With PBE, we obtain for Ti2S3Te (R-3m) an electronic density of states near the Fermi level (within about 0.4 eV) of 0.326 states/eV per atom.

Calculations on Ru2TaSn (Fm-3m) with PBEsol (remark: doubtful: the cell is unstable against strain in DFT) yield a single-crystal elastic constant C11 of 184.8 GPa, a single-crystal elastic constant C12 of 274.4 GPa and a single-crystal elastic constant C44 of 73.17 GPa.

With HSE06@PBE, we obtain for a 2D sheet of CdPSe3 a calculated smallest valence-to-conduction band gap at the same k-point of 2.622 eV.

Calculations on a sheet of Bi2S3 (+3% uniaxial strain along a shortest lattice vector) with PBE+D3 yield an ionization potential (IP) of 6.46 eV.

With vdW-DF-C09, we obtain for MnNbO4 (I-4m2) a ΔHf of -2.36 eV atom⁻¹.

Calculations on Be3AlPBi2 (P-6m2) with PBE yield a unit cell dimension a of 3.819 Å, a unit-cell edge length c of 11.15 Å, a density of 5.930 g/cm³, an average distance from each atom to its closest neighbor of 2.392 Å, a shortest bond length from P to its first coordination sphere of 2.107 Å and a longest P bond length in the first coordination shell of 2.205 Å.

With LDA, we obtain for zinc-blende MgS an effective mass of electrons of 0.25 m_0.

With PBEsol, we obtain for Ca2BiH (P-6m2) (at a pressure of 6 GPa) an atomic volume of 29.4 Å^3/atom.

Calculations on Cd5HgSe2Te4 (P3m1) with PBEsol yield an atomic volume of 32.2 Å^3/atom.

Calculations on Cs3RbF4 (Cmmm) with PBE0@PBE yield a calculated smallest valence-to-conduction band gap at the same k-point of 8.003 eV.

With PBE+U, we obtain for Cs2MnO3 (Cmce) a ΔHf of -1.78 eV atom⁻¹.

With WC, we obtain for rock-salt SiC (Fm-3m) an atomic volume of 8.4 Å^3/atom. As measured, SiC (24-layer polytype, R3m) has a volume of 10.37 Å³/atom (diffraction).

Calculations on ZrSiO4 (P-421m) (on the lattice of GeSiO4) with PBE0@PBE yield a calculated smallest valence-to-conduction band gap at the same k-point of 5.832 eV.

With PBE, we obtain for InC (Fm-3m) a calculated bandgap of 0.00 eV.

With r2SCAN, we obtain for PbMg3S4 (R3m) (at a pressure of 2 GPa) (remark: doubtful) a harmonic mean of the directional hole effective masses of 2.161 m_0.

Calculations on WGa2 (P63/mmc) with MACE-MPA-0 (machine-learned potential) yield a lowest q = 0 optical phonon frequency ν_opt (minus sign if imaginary) of -57.54 cm^-1.

With PBE+D3(BJ), we obtain for TaTe2 (R-3m) (uniaxial strain ε = -3% along [11-20]) a lowest q = 0 optical phonon frequency ν_opt (minus sign if imaginary) of 109.5 cm^-1.

With PBE, we obtain for a 2D sheet of WS2 (εxx = +1%, other strain components zero, x ∥ shortest lattice vector) an E_vac − E_CBM of 3.96 eV.

With r2SCAN, we obtain for MgAlCH (P4/mmm) (uniaxial strain ε = -1.5% along [110]) an electronic density of states near the Fermi level (within about 0.2 eV) of 0.067 states/eV per atom, an E(ε) − E(0) of 1.108 meV per atom and a σ (uniaxial, tension positive) of -2.371 GPa.

With PBEsol, we obtain for Li4TaBiV2O12 (R3) a calculated smallest valence-to-conduction band gap at the same k-point of 1.555 eV.

With PBEsol, we obtain for ScInGa2O6 (R3) (remark: doubtful) a harmonic mean of the directional hole effective masses of 1.843 m_0.

With SCAN, we obtain for La2WMoN6 (Pmm2) (at a pressure of 10 GPa) an atomic volume of 12.4 Å^3/atom.

Calculations on Mo2Co3Ni3 (P4mm) with SevenNet-0 (machine-learned potential) yield an atomic volume of 11.8 Å^3/atom.

With PET-OMAD-S (machine-learned potential), we obtain for Sc3InAlN5 (Cm) a G_Hill of 130.3 GPa, a Young's modulus E in the Hill approximation of 322.2 GPa, an isotropic Poisson ratio (VRH) of 0.237, an aggregate compressional wave velocity VP of 8.449 km/s, a shear sound speed (polycrystalline) of 4.963 km/s and a Debye temperature (elastic) of 739.0 K.

With PBE, we obtain for TiZrC2 (P4/mmm) a single-crystal elastic constant C13 of 106.8 GPa, a single-crystal elastic constant C33 of 478.9 GPa, a single-crystal elastic constant C44 of 157.8 GPa, an isotropic Poisson ratio (VRH) of 0.209, an aggregate compressional wave velocity VP of 8.821 km/s and a shear sound speed (polycrystalline) of 5.351 km/s.

Calculations on Ge3Si3N8 (C2) (under biaxial strain of -2.4% in the (010) plane) with PBE (remark: doubtful) yield a harmonic mean of the directional hole effective masses of 1.401 m_0.

With LDA, we obtain for InAlS3 (P63/mmc) a Debye temperature (elastic) of 363.7 K.

Calculations on ZrMoN2 (P-3m1) (ε_biax = +1.5% in the (11-20) plane, all other strains zero) with PBE yield an electronic density of states near the Fermi level (within about 0.2 eV) of 0.327 states/eV per atom, an E(ε) − E(0) of 10.63 meV per atom and an average in-plane normal stress (+ tensile, − compressive) of 10.13 GPa.

Calculations on RbCaBr3 (Pm-3m) with SevenNet-0 (machine-learned potential) yield an atomic volume of 37.8 Å^3/atom.

With PET-OMat-S (machine-learned potential), we obtain for ZrWSi2 (Pmmm) (at 6 GPa) an atomic volume of 15.7 Å^3/atom.

Calculations on a sheet of Bi2Te3 (-0.5% biaxial strain in its plane) with PBE0@PBE yield an E_vac − E_CBM of 3.84 eV.

Calculations on Li2GeO3 (Cmc21) with PBE+D3(BJ) yield a calculated bandgap of 3.60 eV. When it is measured, the optical gap is 6.0 eV.